DFT results

Within GGA-PBE, GeSiO3 (Amm2) is found to have a volume of 12.2 A^3/atom.
Ga2O3 (gallia) (P3121) was studied in vdW-DF-C09, where its volume equals 13.0 A^3/atom. Experiment gives Ga2O3 (C2/m) a volume of 10.44 Å³/atom (273 K, diffraction).
Ni3In2PBr (R3m) ((0001) in-plane biaxial strain of +1%) was studied in PET-OMat-S (machine-learned potential), where its volume equals 17.4 A^3/atom.
Ta3NbC4 (C2/m) (+1.6% uniaxial deformation along [010]) was studied in r²SCAN, where its volume equals 11.3 A^3/atom.
beta-quartz silicon dioxide was studied in PET-OMAD-S (machine-learned potential), where its volume equals 13.9 A^3/atom. Measurements on it find a volume of 13.23 Å³/atom (diffraction).
Within GGA-PBEsol, SiC (carborundum) (Fmmm) is found to have a volume of 11.3 A^3/atom. Experimentally, SiC (R3m) has a volume of 10.36 Å³/atom (diffraction).
BaHfGe2Cl (Cc) (-2.4% uniaxial deformation along [100]) was studied in PET-MAD-S 1.6 (machine-learned potential), where its volume equals 25.3 A^3/atom.
Within LDA, Ga3InSb4 (R3m) is found to have a volume of 29.3 A^3/atom.